First-principles data

According to PBE+D3(BJ), CuBr [I4₁/amd] has a lowest zone-center optical phonon frequency (negative if imaginary) of -79.04 cm-1.
According to Tersoff (force field), Ge5Si9 [R3m] (remark: without LO-TO splitting) has an ω_max(Γ) of 515 cm-1.
At the PBE+U level, Na₄NiV₂O₆ [C2/m] shows a formation energy per atom of -1.75 eV atom⁻¹.
According to PBEsol, WPtSi [Pnma] has a mass density of 15.76 g/cm^3, a mean nearest-neighbour (NN) spacing of 2.381 Å, a length of lattice vector a of 5.952 Å, a b of 3.974 Å, a unit-cell edge length c of 7.253 Å and a mean W-site bond distance (CN = 15) of 2.905 Å.
Experimentally, LaLuO3 (perovskite, Pnma) has an optical gap of 5.6 eV. According to PBE0@PBE, LaLuO₃ [P3m1] has a calculated E_g^dir of 7.038 eV.
Measurements on Bi2Al4O9 (Pbam) find a = 7.72, b = 8.108, c = 5.703 Å (rotating-crystal X-ray diffraction, on the paper's own axes). Measurements on unstrained Bi2Al4O9 (Pbam) find a density of 6.12 g/cm³. According to PBE, Bi₂Al₄O₉ [Pbam] (+2% uniaxial strain along [010]) has a length of lattice vector a of 7.742 Å, a b of 8.407 Å, a unit-cell edge length c of 5.746 Å, a mass density of 5.949 g/cm^3, a mean nearest-neighbour (NN) spacing of 1.872 Å and a shortest Bi–neighbor distance in the first coordination shell of 2.177 Å.
According to rVV10, CuSn₂ZnO₄ [P4mm] (at 6 GPa) has a cell volume per atom of 13.7 Å3/atom.
At the PBEsol level, Na₂YS₂F [Cmmm] shows a formation energy per atom of -1.98 eV atom⁻¹.
According to PBE+D3(BJ), In₂SeS [P6̄m2] has a cell volume per atom of 27.5 Å3/atom.
According to PBE, GaAl₄P₃As₂ [Imm2] (+3% biaxial strain in the (001) plane, other dimensions held) has a CBM effective mass of 0.39 m_e.
According to PBE+U, Co2TlF6 [P1] has a length of lattice vector a of 5.042 Å, a b of 5.140 Å and a unit-cell edge length c of 10.07 Å.
At the SCAN level, KLaZrNbO₆ [F4̄3m] (at 10 GPa) shows an electronic density of states near the Fermi level (within about 0.2 eV) of 0.229 states/eV per atom.